{"compound": "trigonal In2AlAs2Sb", "space_group": "#156", "system": "(0001) biaxial strain, ε = -2.4%", "method": "MACE-MPA-0 (machine-learned potential)", "strain energy per atom [meV per atom]": 9.959, "mean biaxial stress (tension positive) [GPa]": -2.299}
{"compound": "rock-salt zirconium nitride", "space_group": "#225", "method": "LDA", "stiffness matrix element C44 [GPa]": 125.4, "Poisson's ratio (Hill)": 0.257, "v_L (polycrystal) [km s⁻¹]": 8.206, "transverse elastic wave velocity in the polycrystal [km s⁻¹]": 4.691, "θ_D from the mean sound velocity [K]": 684.0, "observed": "C44 138 GPa (rock salt), Poisson's ratio 0.25, Debye temperature 515 K (calorimetric, heat capacity)"}
{"compound": "Cd3MgZn2O6", "space_group": "P31m", "system": "+1% uniaxial strain along [11-20]", "method": "PBEsol", "strain energy per atom [meV per atom]": 0.321, "tension-positive uniaxial stress [GPa]": 0.762}
{"compound": "orthorhombic PbGeS2", "space_group": "#26", "method": "optB88-vdW", "directional harmonic mean hole mass ⟨1/m_h*⟩⁻¹ [mₑ]": 0.654}
{"compound": "rhombohedral Be3Ti", "space_group": "#166", "method": "CHGNet 0.3.0 (machine-learned potential)", "mean atomic volume [Å3/atom]": 10.2}
{"compound": "CuAu-I-type MnNi", "system": "under an applied pressure of 6 GPa", "method": "MEAM (force field)", "mean atomic volume [Å3/atom]": 11.3, "observed": "MnNi (P4/mmm) at ambient pressure: volume 11.89 Å³/atom (diffraction)"}
{"compound": "trigonal CdZnSeTe", "space_group": "#156", "system": "(11-20) biaxial strain, ε = +1.5%", "method": "HSE06", "theoretical bandgap [eV]": 1.39}
{"compound": "CuAu-ordered Ga2PAs", "system": "(001) biaxial strain, ε = +0.5%", "method": "HSE06@PBE", "theoretical bandgap [eV]": 1.52, "observed": "unstrained GaP0.5As0.5 (alloy, F-43m): band gap 2.05 eV"}
{"compound": "L12 Pt3Fe", "space_group": "Pm-3m", "method": "SevenNet-0 (machine-learned potential)", "remark": "not the ground state", "mean atomic volume [Å3/atom]": 14.6, "observed": "volume 14.42 Å³/atom (diffraction)"}
{"compound": "monoclinic Au3InSb", "space_group": "#10", "system": "+1.5% uniaxial deformation along [001]", "method": "PBEsol", "remark": "doubtful", "strain energy per atom [meV per atom]": 0.797}
{"compound": "PdCo3GeSi3", "space_group": "R3", "method": "PBEsol", "formation energy from the elements [eV atom⁻¹]": -0.51}
{"compound": "cubic EuPdCdCu", "space_group": "#216", "method": "PBEsol", "average Fermi velocity [10⁵ m/s]": 2.446, "largest single-site spin moment (m_max) [Bohr magnetons]": 6.441}